Within rev-vdW-DF2, BaPb2As2 (R-3m) is found to have a crystal density of 7.26 g/cm³, an E$_{hull}$ (compound itself excluded from the hull) of -68 meV/atom and a DOS at E$_F$ of 0.01 per eV per atom.
Within HSE06, Na3BeH5 (I4/mcm) is found to have a calculated minimum vertical gap between the valence and conduction bands of 5.63 eV.
chalcophanite (ZnMn$_3$O$_7$·3H$_2$O) (transition: Curie) was studied in HSE06 fit to orders, where its Weiss temperature θ from exchange constants fitted to HSE06 spin-configuration energies equals 24 K.
Within HSE06, Zn$_2$SnS$_4$ (I$\bar{4}$2m) is found to have a calculated minimum vertical gap between the valence and conduction bands of 2.80 eV.
Within r2SCAN, MnCo$_2$Sn$_3$ (Cmmm) is found to have an incompressibility of 98 GPa.
fluorite cadmium fluoride (Fm$\bar{3}$m) was studied in HSE06, where its calculated minimum vertical gap between the valence and conduction bands equals 5.80 eV. Measurements on it find a smallest direct gap of 8.7 eV.
Ni$_6$GaSn (P4/mmm) was studied in r2SCAN, where its calculated energy gap equals 0.00 eV.
CaNbO$_4$ (P$\bar{1}$) was studied in r2SCAN, where its crystal density equals 3.86 g/cm³, its E$_{hull}$ (compound itself excluded from the hull) equals 67 meV/atom and its atomisation energy per atom equals 6.16 eV atom⁻¹.
Within r2SCAN, Dy4NiAl (F-43m) is found to have a modulus of rigidity (G) of 30 GPa and a tensile modulus of 77 GPa.
Within r2SCAN+rVV10, tetragonal PdO (P42/mmc) is found to have a net magnetization of 0.00 μB/atom.
Mg$_3$(BO$_3$)F$_3$ (P6$_3$/m) was studied in r2SCAN+rVV10, where its heat of formation equals -3.38 eV atom⁻¹.
Within r2SCAN linear response, YFe$_4$Al$_8$ (I4/mmm) (transition: Curie) is found to have a linear-response Curie–Weiss temperature Θ$_{CW}$ of 725 K. In the lab, YFe4Al8 (I4/mmm) shows a Curie-Weiss temperature of -16 K (ThMn12 type).
The (001) facet of Ti$_3$B$_4$ (Immm) was studied in r2SCAN, where its specific surface energy equals 2.32 J/m^2.
BaSr$_2$(PO$_4$)$_2$ (R$\bar{3}$m) was studied in AFQMC on cohesion (with the RPA's size correction), where its AFQMC atomization energy per atom equals 5.80 eV atom⁻¹ and its ratio of the correlation contribution to the total cohesive energy equals 34.3 %.
The (111) facet of Fe$_5$B$_6$ (Cmmm) was studied in r2SCAN, where its specific surface energy equals 1.88 J/m^2.
Within G0W0 with spin-orbit coupling, tungsten sulfoselenide (WSeS) (P$\bar{3}$m1) is found to have a calculated energy gap of 1.22 eV. In experiments on WSeS (P3m1), the optical gap is 1.84 eV (film, 1 layer, photoluminescence band centre).
Within HSE06, Ba$_3$FeSbO$_7$ (Cmcm) is found to have a calculated energy gap of 3.61 eV.
AgZn$_2$GaSe$_4$ (I$\bar{4}$2m) was studied in a learned potential, quasi-harmonic to first order, on a structure that the potential relaxed and DFT didn't, where its MLIP-predicted c-axis CTE at 300 K equals 2.7 ppm/K.
tetragonal Fe2NdGe2 (I4/mmm) was studied in r2SCAN, where its heat of formation equals -0.46 eV atom⁻¹.
Within r2SCAN+rVV10, Ho$_4$AlS$_2$ (Cmcm) is found to have a V/N of 23.6 Å³ per atom.
Within r2SCAN, SmHO (P4/nmm) (remark: 4f moments left out) is found to have a net magnetization of 0.00 μB/atom.
Within r2SCAN+rVV10, the (0001) surface of Bi2Sn2Te5 (P-3m1) is found to have a specific surface energy of 0.15 J/m^2.
Within the RPA on formation and cohesion (on r2SCAN's orbitals), Ca$_2$BeN$_2$ (I4/mmm) is found to have a compound formation energy from RPA total energies of -1.07 eV atom⁻¹ and a cohesive energy E$_{coh}$ from ACFDT-RPA of 4.24 eV atom⁻¹.
Within HSE06, bismuth zirconate (Bi$_2$Zr$_2$O$_7$) (Fd$\bar{3}$m) is found to have a calculated minimum vertical gap between the valence and conduction bands of 4.04 eV, a crystal density of 7.74 g/cm³ and an E$_{hull}$ (compound itself excluded from the hull) of 78 meV/atom. When Bi2Zr2O7 (defect fluorite, Fm-3m) is measured, the band gap is 2.27 eV (powder, UV-Vis-NIR diffuse reflectance).
Y$_2$GaS (Cmcm) was studied in r2SCAN, where its heat of formation equals -1.54 eV atom⁻¹.
The (103) facet of BaPd$_2$InSn (P4/nmm) was studied in r2SCAN, where its WF equals 3.40 eV.
rocksalt nickel(II) oxide was studied in DFT (HSE06), where its HSE06 starting-point band gap for G0W0 equals 4.45 eV.
cadmium cyanamide (CdCN$_2$) (R$\bar{3}$m) was studied in r2SCAN, where its modulus of rigidity (G) equals 24 GPa and its tensile modulus equals 65 GPa.
Within r2SCAN+rVV10, rock-salt PbTe (Fm-3m) is found to have a crystal density of 8.13 g/cm³ and an atomisation energy per atom of 3.29 eV atom⁻¹. Measurements on it find a density of 8242 kg/m³ (cubic, 300 K) and a cohesive energy of 465 kJ/mol (heats of formation).
Within the RPA on formation and cohesion (on r2SCAN's orbitals), Zr$_6$RhTe$_2$ (P$\bar{6}$2m) (remark: from hcp Zr) is found to have a compound formation energy from RPA total energies of -0.72 eV atom⁻¹.
Within r2SCAN, K$_2$Al$_2$O(OH)$_6$ (Aea2) is found to have a net magnetization of 0.00 μB/atom.
CsGa$_2$ (P2$_1$/m) was studied in r2SCAN+rVV10, where its heat of formation equals -0.14 eV atom⁻¹.